MoW2S3Se3, two-dimensional structure; hybrid DFT (HSE06); computed widest gap near the Fermi level 2.335 eV; computed gap between filled and empty levels 2.335 eV
AlGa5P6 (P3m1, No. 156), In_Ga defect (site 3 of 5), 1 out of 15; HSE06@PBE; computed widest gap near the Fermi level 2.169 eV; computed gap between filled and empty levels 2.169 eV
rock-salt PbSe; DFT (LDA); computed widest gap near the Fermi level 0.278 eV; computed gap between filled and empty levels 0.278 eV; vs expt.: band gap = 0.26 eV (295 K, optical absorption edge)
PbSnSSe (R3m); DFT-PBE; computed widest gap near the Fermi level 0.304 eV; computed gap between filled and empty levels 0.304 eV
AlLiH4 (Cmm2, No. 35), neutral V_Al defect, 48-atom supercell at +0.75% (110) epitaxial strain; DFT (r2SCAN); computed widest gap near the Fermi level 2.723 eV; computed gap between filled and empty levels 2.723 eV
NiSi3P4 (I-42m), In substituting for Si (site 2 of 2), 1 in 12; mBJ; computed widest gap near the Fermi level 0.417 eV; computed gap between filled and empty levels 0.000 eV
ZrTiS4 (P-3m1), under +1% of biaxial strain in the (0001) plane; optB88-vdW; computed widest gap near the Fermi level 0.281 eV; computed gap between filled and empty levels 0.281 eV
ReO3-type AlF3, neutral V_F defect, cell size N_atoms = 32; HSE06@PBE; computed widest gap near the Fermi level 6.186 eV; computed gap between filled and empty levels 2.302 eV; net spin moment of the cell 1 μB; largest spin moment on one atom 0.096 μB; vs expt.: undoped AlF3 (R-3c): band gap = 11.0 eV (approximate value)
Al3YN4 (P3m1, No. 156), C_N defect (site 2 of 4), 1 out of 16; HSE06@PBE; computed widest gap near the Fermi level 1.546 eV; computed gap between filled and empty levels 1.194 eV; net spin moment of the cell 1 μB; largest spin moment on one atom 0.174 μB
PtSnS3Se (Ima2, No. 46), neutral Se_S defect (next to 2 Pt and 1 Sn), cell size N_atoms = 24; PBE0@PBE; computed widest gap near the Fermi level 1.837 eV; computed gap between filled and empty levels 1.837 eV
Al6P2AsSb3 (Pmm2, No. 25); DFT-PBE; computed widest gap near the Fermi level 0.884 eV; computed gap between filled and empty levels 0.884 eV
BiScSSeTe, neutral V_Se defect (next to 2 Bi and 1 Sc) in a sheet, cell size N_atoms = 20; hybrid DFT (HSE06); computed widest gap near the Fermi level 0.622 eV; computed gap between filled and empty levels 0.622 eV
beta-Si3N4, C_N defect (site 1 of 2), 1 out of 24; HSE06@PBE; computed widest gap near the Fermi level 2.827 eV; computed gap between filled and empty levels 2.291 eV; net spin moment of the cell 1 μB; largest spin moment on one atom 0.225 μB; vs expt.: undoped Si3N4 (amorphous): band gap = 5.0 eV (approximate value)
SnHf2SiO8 (I-4m2, No. 119); r²SCAN+rVV10; computed widest gap near the Fermi level 4.197 eV; computed gap between filled and empty levels 4.197 eV
ordered InP0.5As0.5 (P3m1, No. 156), neutral V_P defect, cell size N_atoms = 36; DFT-PBEsol; computed widest gap near the Fermi level 0.215 eV; computed gap between filled and empty levels 0.000 eV
Zn2CdS3 (P3m1, No. 156); hybrid DFT (HSE06); computed widest gap near the Fermi level 2.538 eV; computed gap between filled and empty levels 2.538 eV